DFT results

- Mg2Zn2Te3I2 (space group I-4m2): Meep, on r2SCAN+rVV10 with the gap of HSE06 wire-grid polarizer extinction ratio at 193 nm 27.0 dB, optical transmission through the wire-grid polarizer (WGP) at 193 nm 28 %
- BaCu2Sb4 (space group Fddd): r2SCAN+rVV10 highest Γ-point phonon frequency without LO–TO splitting 204 cm^-1, minimum optical vibrational frequency -42 cm^-1
- tantalum borate (space group I4_1/amd): a learned potential, quasi-harmonic to first order, on a structure that the potential relaxed and DFT didn't direction-averaged linear CTE at 300 K (MLIP) 2.7 ppm/°C, mean linear thermal expansion coefficient from 300 to 1000 K predicted by a machine-learning potential 4.1 ppm/°C, Grüneisen parameter γ at 300 K (MLIP) 0.85, thermal pressure coefficient αK_T at 300 K (MLIP) 2.36 MPa/K, a-axis CTE at 300 K (MLIP) 2.7 ppm/°C, coefficient of thermal expansion in the b direction at 300 K calculated with a machine learning interatomic potential 2.7 ppm/°C
- Cd-In compound CdIn (space group R-3m): DFT-LDA volumetric mass density 8.40 g cm⁻³, energy relative to competing phases 35 meV per atom, density of states at the Fermi level 0.34 per eV per atom
- Ti9B2N8 (space group R-3m): r2SCAN, for the best-conducting or the mean polarisation (remark: above a zero of ε1 at 2.70 eV that is too damped to count) lowest plasmon resonance energy (max-conductivity or avg. polarization) 12.90 eV
- BaSrMgIrO6 (space group F-43m): r2SCAN meta-GGA net magnetic moment μ 0.00 μB per atom
- RbIrTaO6 (space group Imm2): r2SCAN meta-GGA volumetric mass density 6.73 g cm⁻³, energy relative to competing phases 21 meV per atom, energy of cohesion 5.55 eV atom⁻¹
- lithium peroxide (space group C2/m): r2SCAN meta-GGA energy relative to competing phases 22 meV per atom
- witherite (barium carbonate): HSE06 hybrid DFT high-frequency dielectric constant 2.59, minimum optical phonon frequency at q = 0 75 cm^-1, maximum zone-center phonon frequency with LO-TO splitting 1578 cm^-1
- bismuth scandium oxide BiScO4 (space group P2/c): r2SCAN meta-GGA electronic part of the relative permittivity at the r²SCAN level 5.45
- zinc lead phosphide ZnPbP8 (space group P4/nmm), temperature: 600, doping: 19: r2SCAN meta-GGA n-type complexity factor Nv*K* at 600 K and n = 10¹⁹ cm⁻³ 1.7, n-type PF_best/PF_worst at 600 K and the optimal doping for the best axis 1.8, hole Fermi-surface complexity factor (carrier density 10¹⁹ cm⁻³, T = 600 K) 5.4, thermoelectric power factor (PF) anisotropy ratio, best/worst axis, with hole doping optimised for the best axis (T = 600 K) 2.0, two-signed Seebeck coefficient S (T = 600 K) -56 uV/K
- bismuth niobium oxide Bi2Nb10O7 (space group I4/mmm): r2SCAN, with independent particles extinction coefficient k of the film at 193 nm 2.21, optical constant n of the film at a wavelength of 193 nm 1.69, thickness giving an optical density (OD) of 3 at a wavelength of 193 nm 49 nm
- indium gallium nitride InGa3N4 (space group P6_3mc): r2SCAN meta-GGA calculated Eg^dir 1.51 eV; vs measured: InGa3N4 (alloy, P63mc): band gap 2.55 eV (film, 105 nm, 295 K, optical transmission)
- Zn2WO4 (space group C2/c): r2SCAN+U mean atomic volume 13.4 Å^3/atom
- calcium platinum oxide CaPt3O6 (space group Cmmm): fully quasi-harmonic phonons in HSE06 (with r2SCAN's k-mesh correction) average linear thermal expansion coefficient at 300 K (HSE06, full QHA) 4.8 ppm/°C
- CaCuO2 (space group Cmcm): r2SCAN+U mean atomic volume 12.5 Å^3/atom
- barium tantalum oxide BaTaO3 (space group Pm-3m): r2SCAN meta-GGA net magnetic moment μ 0.00 μB per atom
- chalcopyrite BeSiAs2, carriers: holes: a thermal average over PBEsol's bands (fitted to HSE06's, with spin-orbit coupling) conductivity effective mass of holes from the HSE06 band structure 0.403 m_0
- Ga3AlSb2As2 (space group P-4m2): r2SCAN+rVV10 E_form -0.34 eV atom⁻¹
- lanthanum zinc nitride La3ZnN2 (space group P6_3/mmc): r2SCAN meta-GGA E_form -1.04 eV atom⁻¹
- Ga2GeTe2 (space group R3m): HSE06+D3 calculated Eg 0.67 eV
- copper scandium selenide Cu9Sc5Se12 (space group P2): r2SCAN+rVV10 r2SCAN BTE mean free path Λ50 at 50% thermal conductivity accumulation at 300 K 11.7 nm, direction-averaged phonon thermal conductivity of the isotopically pure crystal at 300 K from the Boltzmann transport equation with r2SCAN 0.74 W/m·K, four-phonon contribution to the total scattering rate of heat-carrying phonons at 300 K (BTE, r2SCAN) 31.2 %
- Li4B3C5 (space group Pmm2): r2SCAN meta-GGA mean atomic volume 7.3 Å^3/atom
- TlSe-type InGaTe2: r2SCAN meta-GGA calculated Eg 0.06 eV
- Zr2B2C (space group R-3m): DFT (PBEsol) bulk elastic modulus 241 GPa
- Li2Nb5Pd (space group P4mm): r2SCAN meta-GGA volumetric mass density 7.05 g cm⁻³, energy relative to competing phases 86 meV per atom, density of states at the Fermi level 0.96 per eV per atom
- Sb2SiTe4 (space group R-3m): HSE06+D3 volumetric mass density 6.59 g cm⁻³, energy relative to competing phases 82 meV per atom
- scandium aluminate (space group C2/m), temperature: 300, grain: 20: r2SCAN meta-GGA lattice thermal conductivity along the c axis at 300 K (BTE, r2SCAN) 23.92 W/m·K
- Si3Te5Se (space group P21/c): r2SCAN meta-GGA shear modulus G 10 GPa, Young's modulus (Y) 24 GPa
- lanthanum bismuth technetium oxide La3Bi5Tc8O40 (space group P1): r2SCANh E_form -1.73 eV atom⁻¹
- SrAlGeO3(BO3) (space group P-3): r2SCAN meta-GGA net magnetic moment μ 0.00 μB per atom
- Sm-Ir compound Sm5Ir3 (space group P4/ncc): r2SCAN meta-GGA transport spin polarisation Pt (negative for minority spin) 0.00 %, minimum directional plasma frequency 1.52 eV, max. eigenvalue of the ωp tensor 1.70 eV, ρ × λ 40.4 10⁻¹⁶ Ω m², resistivity × electron MFP, best axis 37.5 10⁻¹⁶ Ω m², resistivity–mean free path product along the least favorable axis 42.0 10⁻¹⁶ Ω m²